Calculated properties

| Formula | Space group | System | expt. | Method | Remark | Cell volume per atom [Å3/atom] |
|---|---|---|---|---|---|---|
| HgPb2Se2Cl2 | C2/m | - | - | HSE | doubtful: it relaxed to a cell whose proportions differ from the given one's by over 8% | 35.0 |
| Ni2Si | Pnma | -2.25% biaxial strain in the (100) plane | unstrained Ni2Si (Pnma): volume 10.92 Å³/atom (diffraction) | r²SCAN | - | 10.6 |
| NiCoF5 | C2/c | - | - | PBE+U | - | 12.5 |
| CdHg3S2Te2 | R3m | +2% uniaxial strain along [1-100] | - | Stillinger-Weber (force field) | - | 29.3 |
| PbAl3Zn6Sr3Ge2 | Fmm2 | - | - | GGA-PBEsol | - | 20.9 |
| PbAgLa | P6_3mc | - | - | PET-MAD-S 1.6 (machine-learned potential) | - | 27.5 |
| GeSb4STe6 | P-3m1 | - | - | rev-vdW-DF2 | - | 30.5 |
| BaPt4Ag | F-43m | - | - | PET-OMat-S (machine-learned potential) | - | 19.8 |
| Ga3NiY4 | Imm2 | - | - | r²SCAN | - | 23.0 |
| In5Hf4Zn | P4/mmm | - | - | vdW-DF3-opt2 | - | 20.9 |
| In5AlN5As | P-6m2 | - | - | rev-vdW-DF2 | - | 17.2 |
| Sc2SbS | R-3m | - | - | r²SCAN | - | 21.3 |
| W7Co6 | R-3m | +1.2% biaxial strain in the (10-10) plane | - | r²SCAN | - | 13.2 |
| Ca2Au3Ga | R-3m | - | - | SevenNet-l3i5 (machine-learned potential) | - | 21.4 |
| SiSe2 (silicon diselenide) | Ibam | under 2 GPa pressure | SiSe2 (Ibam) at ambient pressure: volume 28.28 Å³/atom (diffraction) | HSE06+D3 | - | 25.7 |
| NbNO2F6 | C2/m | under 1.5 GPa pressure | - | r2SCAN+D3(BJ) | doubtful | 12.4 |